First-principles data

compound & space group & system & method & remark & result & observed \\
\hline
monoclinic Nb2TaN3 & C2/m & at a pressure of 15 GPa & DFT (r2SCAN) & - & longest Ta–neighbour distance in the first coordination sphere 2.163 Å; volume change -4.430 % & - \\
Fe3CoZr2O8 & C2/c & - & PBE+U & - & average volume per atom 12.5 Å^3/atom & - \\
orthorhombic SnNi & Pnma & -2.25% axial strain in the [001] direction & DFT (PBEsol) & - & cell parameter a 5.932 Å; cell length b 3.831 Å; c lattice constant 5.656 Å; theoretical density 9.169 g/cm3; ⟨dNN⟩ 2.533 Å; smallest first-neighbour distance of tin 2.533 Å & - \\
tetragonal Al4Cu3Ni & P4/mmm & (110) biaxial strain, ε = +0.75% & DFT (PBEsol) & - & average DOS within approximately ±0.2 eV of the Fermi level 0.238 states/eV per atom; strain energy per atom 1.085 meV atom⁻¹; mean in-plane stress (negative in compression) 1.897 GPa & - \\
Ca2HfSnO6 & C2/m & - & DFT (LDA) & - & Debye temperature ΘD from the average sound velocity 538.9 K & - \\
D022-TiGa3 & I4/mmm & - & PET-MAD-S 1.6 (machine-learned potential) & - & average volume per atom 15.4 Å^3/atom & volume 15.75 Å³/atom (diffraction) \\
hexagonal AlInO3 & P6_3/mmc & - & SevenNet-0 (machine-learned potential) & - & E_form -2.31 eV per atom & - \\
monoclinic Sn3Ni2MnO9 & C2/c & - & PBE+U & - & cell parameter a 5.920 Å; cell length b 9.337 Å; c lattice constant 12.93 Å; conventional unit cell angle β 93.60 degrees & - \\
CaMgF4 & Cmc21 & - & PBE+D3 & - & E − E(Pmn21) -37.27 meV atom⁻¹ & - \\
tetragonal TiHfSr2O6 & P4/mmm & at a pressure of 20 GPa & DFT (PBE) & - & electron band mass 0.59 m₀ & - \\
trigonal Mg4As2O9 & P-3 & 67% unlike-species pairs, P-3 ordering & MACE-MPA-0 (machine-learned potential) & without LO-TO splitting & ω_max(Γ) 717 1/cm & - \\
orthorhombic Al4PtCo2Ru & Cmmm & (001) biaxial strain, ε = -0.5% & DFT (PBEsol) & - & computed Eg 0.00 eV & - \\